First-principles data

Crystal; Space group; System; experiment; Functional; Result
TlGaBi2; P4/mmm; +2% (001) biaxial strain; -; PET-OMAD-S (machine-learned potential); "E_strained − E_unstrained 2.417 meV per atom; avg. in-plane stress (+ = tension) 0.700 GPa"
Mo; Im-3m; -; volume = 15.58 Å³/atom (diffraction); PW91; volume per atom 15.9 Å^3/atom
TaVO5; P21/m; -2% uniaxial strain along [100]; -; r2SCAN; "first-shell Ta bond distance (max.) 2.242 angstrom; mean strain normal to the load axis 0.309 %"
FePd (iron palladium); R-3m; external pressure of 1.5 GPa; -; MEAM (force field); volume per atom 13.6 Å^3/atom